First-principles data

formula, space group, system, theory, remark, result, experimental value
Cs2NaVI6 (cesium sodium vanadium iodide), No. 164, -, MS0, -, electron spin polarization in an energy window around EF 99.97 %; largest on-site spin moment 2.016 Bohr magnetons, -
SnSiFe6Ge4, No. 191, -, r2SCAN, -, electron spin polarization in an energy window around EF -13.26 %; largest on-site spin moment 2.174 Bohr magnetons, -
Y2Co5P2 (yttrium cobalt phosphide), No. 123, -, LDA, -, electron spin polarization in an energy window around EF -18.09 %; largest on-site spin moment 0.229 Bohr magnetons, -
Cs2NaTiCl6 (cesium sodium titanium chloride), No. 225, external pressure of 3 GPa, PBEsol, -, electron spin polarization in an energy window around EF 100 %; largest on-site spin moment 0.813 Bohr magnetons, -
Eu2Zn7Al intermetallic, No. 115, +2% [110] uniaxial strain, HSE06, -, electron spin polarization in an energy window around EF -2.23 %; largest on-site spin moment 6.998 Bohr magnetons; axial stress under uniaxial loading (tensile positive) 0.868 GPa, -
AgNiB2Cl8, No. 164, -, PBEsol, -, electron spin polarization in an energy window around EF -99.85 %; largest on-site spin moment 0.884 Bohr magnetons, -
Co2Cu5Ni5 intermetallic, No. 12, biaxially strained by -0.75% in the (001) plane, PBEsol, -, electron spin polarization in an energy window around EF -52.81 %; largest on-site spin moment 1.725 Bohr magnetons; strain energy per atom 0.883 meV atom⁻¹; half-trace of the in-plane stress tensor (compression negative) -1.791 GPa, -
BaEuAg2Cu2Ge4, C222, "+2% uniaxial strain along [001], other dimensions held", PBEsol, -, electron spin polarization in an energy window around EF 53.13 %; largest on-site spin moment 6.751 Bohr magnetons; strain energy per atom 2.663 meV atom⁻¹; axial stress under uniaxial loading (tensile positive) 2.130 GPa, -
L12 Ni3Co, -, -, r2SCAN, -, electron spin polarization in an energy window around EF -77.32 %, -
Pd2Co3Pt2Ni intermetallic, No. 119, biaxially strained by +0.75% in the (100) plane, PBEsol, -, electron spin polarization in an energy window around EF -65.38 %; largest on-site spin moment 1.919 Bohr magnetons; strain energy per atom 1.312 meV atom⁻¹; half-trace of the in-plane stress tensor (compression negative) 2.142 GPa, -
Mg2Co2CuO5 (magnesium cobalt copper oxide), No. 38, -, r2SCAN, -, electron spin polarization in an energy window around EF -52.17 %; largest on-site spin moment 2.261 Bohr magnetons, -
Fe2Rh3Pt2Ni, Pmm2, on the lattice of Fe2Co3Pt2Ni, LDA, -, electron spin polarization in an energy window around EF -6.12 %; largest on-site spin moment 2.631 Bohr magnetons, -
CaV2Se4 (calcium vanadium selenide), No. 62, -, r2SCAN, -, electron spin polarization in an energy window around EF 98.58 %, -
CeIrAl4Si2 (cerium iridium aluminum silicide), No. 123, -, rVV10, -, electron spin polarization in an energy window around EF 54.67 %; largest on-site spin moment 0.473 Bohr magnetons, "ordered moment 1.41 μB (tetragonal KCu4S3 type, for Ce, 3.2 K, neutron powder diffraction)"
Ni2Cu4Al intermetallic, No. 160, biaxially strained by -2.4% in the (0001) plane, HSE06, doubtful, electron spin polarization in an energy window around EF -14.83 %, -
ReCo3 intermetallic, No. 194, with the lattice vectors of ReIr3, MS1, -, electron spin polarization in an energy window around EF 0.05 %; largest on-site spin moment 1.766 Bohr magnetons, -
WCu7, Fm-3m, on the lattice of WRh7, LDA, -, electron spin polarization in an energy window around EF -14.64 %, -
MnZnCd2In3 intermetallic, No. 12, -, HSE06, -, electron spin polarization in an energy window around EF -12.31 %; largest on-site spin moment 4.465 Bohr magnetons, -
VNi7 intermetallic, No. 187, with the lattice vectors of HfNi7, PBEsol, doubtful, electron spin polarization in an energy window around EF -22.26 %, -
Sc5Co4Si (scandium cobalt silicide), No. 123, -, WC, doubtful, electron spin polarization in an energy window around EF 39.03 %, -
Ca2LuRuO6, P4/mmm, -, r2SCAN, doubtful, electron spin polarization in an energy window around EF 10.59 %, -
Co5Mo3, P4/mmm, -, LAK, not the ground state, electron spin polarization in an energy window around EF -16.19 %; largest on-site spin moment 1.844 Bohr magnetons, -
Mn4Fe2AlGa intermetallic, No. 47, -, LDA (VWN), -, electron spin polarization in an energy window around EF 10.36 %; largest on-site spin moment 1.798 Bohr magnetons, -
Cr3Fe intermetallic, No. 63, biaxially strained by -1.6% in the (001) plane, MVS, doubtful, electron spin polarization in an energy window around EF 30.87 %; largest on-site spin moment 2.818 Bohr magnetons, -